Calculated properties

formula	symmetry	case	method	remark	result	experimental value
NRuW	P4/nmm	+2.4% uniaxial strain along [100]	DFT-r2SCAN	-	c 8.620 Å; density 14.25 g/cc; mean distance to the closest neighbouring atom 2.305 Å; d_min(N–first shell) 2.127 Å; maximum distance from N to its first-shell neighbors 2.217 Å; average lateral strain -0.718 %	-
ordered Hf0.75Zr0.25O2	P-4m2	+1% uniaxial strain along [100]	DFT-PBE	-	c 10.48 Å; density 9.210 g/cc; mean distance to the closest neighbouring atom 2.067 Å; d_min(Zr–first shell) 2.069 Å; maximum distance from Zr to its first-shell neighbors 2.085 Å; average lateral strain -0.336 %	-
Co7Ge2Si2	P3m1	-1% biaxial strain in the (10-10) plane	DFT (LDA)	-	c 9.534 Å; density 8.439 g/cc; mean distance to the closest neighbouring atom 2.250 Å; d_min(Si–first shell) 2.207 Å; maximum distance from Si to its first-shell neighbors 2.580 Å; perpendicular strain ε⊥ along the (10-10) normal 1.091 %	-
RbSbF6	R-3	-1.2% biaxial strain in the (10-10) plane	DFT-PBEsol	-	c 7.648 Å; density 4.115 g/cc; mean distance to the closest neighbouring atom 2.037 Å; d_min(Sb–first shell) 1.909 Å; maximum distance from Sb to its first-shell neighbors 1.909 Å; perpendicular strain ε⊥ along the (10-10) normal 0.662 %	unstrained RbSbF6 (R-3): c = 7.861 Å (single crystal, single-crystal X-ray diffraction)
AlB2-type B2Y	-	-3% uniaxial strain along [11-20]	DFT-PBEsol	-	c 3.848 Å; density 5.285 g/cc; mean distance to the closest neighbouring atom 2.118 Å; d_min(Y–first shell) 2.671 Å; maximum distance from Y to its first-shell neighbors 2.695 Å; average lateral strain 0.460 %	unstrained B2Y (AlB2 type, P6/mmm): a = 3.304, c = 3.846 Å, density 5.05 g/cm³ (calculated from the unit cell)
I-AuBr	I41/amd	+3% biaxial strain in the (001) plane	PBE+D3(BJ)	doubtful	c 8.949 Å; mean distance to the closest neighbouring atom 2.451 Å; d_min(Au–first shell) 2.451 Å; maximum distance from Au to its first-shell neighbors 2.451 Å	unstrained AuBr (I41/amd): a = 6.94, c = 9.252 Å (diffraction)
ordered PbMo0.5W0.5O4	I-4	-3% uniaxial strain along [110]	DFT-PBEsol	-	c 12.07 Å; density 7.783 g/cc; mean distance to the closest neighbouring atom 1.915 Å; d_min(Pb–first shell) 2.544 Å; maximum distance from Pb to its first-shell neighbors 2.642 Å; average lateral strain 1.058 %	unstrained PbMo0.5W0.5O4 (alloy, tungstenian wulfenite (chillagite), I41/a): density 7.5 g/cm³ (single crystal, natural mineral, specific gravity, W:Mo about 1:1)
SiO2	P6222	-1.2% biaxial strain in the (10-10) plane	DFT-r2SCAN	-	c 5.478 Å; density 2.462 g/cc; mean distance to the closest neighbouring atom 1.604 Å; d_min(O–first shell) 1.601 Å; maximum distance from O to its first-shell neighbors 1.606 Å; perpendicular strain ε⊥ along the (10-10) normal 1.237 %	unstrained SiO2 (high-quartz, P6222): a = 5.038, c = 5.46 Å; unstrained SiO2 (β-quartz, P6222): density 2.53 g/cm³ (high-temperature form)
CrMoN2	P-3m1	+0.5% biaxial strain in the (10-10) plane	DFT-PBE	doubtful	c 5.425 Å; density 7.936 g/cc; mean distance to the closest neighbouring atom 2.077 Å; d_min(N–first shell) 2.046 Å; maximum distance from N to its first-shell neighbors 2.174 Å; perpendicular strain ε⊥ along the (10-10) normal -0.324 %	-
ordered Hf0.5Zr0.5GeO4	I-4	-1% uniaxial strain along [110]	DFT-PBE	-	c 10.67 Å; density 7.079 g/cc; mean distance to the closest neighbouring atom 1.848 Å; d_min(Zr–first shell) 2.135 Å; maximum distance from Zr to its first-shell neighbors 2.295 Å; average lateral strain 0.332 %	-
RhCuAl4	I422	-1% uniaxial strain along [001]	DFT-PBEsol	-	c 4.941 Å	-
Ga5PSb4	P4/mmm	at 1.5 GPa	DFT-r2SCAN	doubtful	c 16.44 Å; d_min(Sb–first shell) 2.994 Å; maximum distance from Sb to its first-shell neighbors 3.588 Å	-